First-principles data

We ran revPBE0 on cesium lead tribromide [Cmcm, no. 63] (+2% uniaxial strain along [100], other dimensions held) and found that its computed E_g^dir is 4.492 eV.

When C₆H₃Cl₃ [C2/c, no. 15] (at 3 GPa) is calculated with HSE06+D3, the maximum distance from H to its first-shell neighbors is 1.080 angstrom and the relative volume change is -18.03 %.

When intermetallic ZnIn₂ [Fm3̄m, no. 225] is calculated with OFR2 (remark: doubtful), the Fermi velocity averaged over the Fermi surface is 13.30 10⁵ m/s.

We ran HSE on Zn7HgSe7Te [P3m1] (on the lattice of Cd7HgSe7Te) and found that its computed E_gap is 0.66 eV.

We ran PET-MAD-S 1.6 (machine-learned potential) on ordered Sb₂Se₀.₅Te₂.₅ [Imm2, no. 44] (at 4.5 GPa) and found that its volume per atom is 28.6 Å³ per atom.

When Y₂Ru₆Al₃B (yttrium ruthenium aluminum boride) [P6̄m2, no. 187] is calculated with r²SCAN, the volume per atom is 16.0 Å³ per atom.

When C₁₀H₆Cl₂N₂S₂ [P1̄, no. 2] (at 1 GPa) is calculated with rVV10, the volume per atom is 11.6 Å³ per atom. As measured, C10H6Cl2N2S2 (P-1) at ambient pressure has a volume of 12.72 Å³/atom (153 K, diffraction).

When carbon diselenide [Pa3̄, no. 205] is calculated with r2SCAN+rVV10, the ΔE (vs. Pbcn phase) is -6.01 meV atom⁻¹.

We ran GGA-PBEsol on intermetallic Fe₇Mn₃ [P3m1, no. 156] (+2.25% shear strain between [0001] and [11-20]) and found that its mean density of states in a window of roughly ±0.2 eV centred on E_F is 1.225 states/eV per atom, its energy difference ΔE with respect to the unstrained lattice is 2.792 meV atom⁻¹ and its shear stress component is 3.983 GPa.

When AgAu₂Sb (silver gold antimonide) [P4/mmm, no. 123] (on the lattice of InAu2Sb) is calculated with r2SCAN-L (remark: doubtful), the mean density of states in a window of roughly ±0.2 eV centred on E_F is 0.361 states/eV per atom and the Fermi velocity averaged over the Fermi surface is 10.55 10⁵ m/s.

We ran SevenNet-0 (machine-learned potential) on IrPt8 [I4/mmm] and found that its volume per atom is 15.6 Å³ per atom.

We ran r²SCAN on Au₅SbS₄ [P1̄, no. 2] and found that its E_f is -0.05 eV/atom.

We ran SevenNet-l3i5 (machine-learned potential) on intermetallic Pd₅AuCd₂ [I4/mmm, no. 139] and found that its E_f is -0.28 eV/atom.

We ran WC on PtAgF₄ (platinum silver fluoride) [C2/m, no. 12] and found that its mean density of states in a window of roughly ±0.2 eV centred on E_F is 0.713 states/eV per atom.

We ran r²SCAN on intermetallic Ta₆W₅Co [Immm, no. 71] and found that its E_f is -0.07 eV/atom.

When K₄BeAsP [R3m, no. 160] is calculated with rSCAN, the volume per atom is 33.0 Å³ per atom.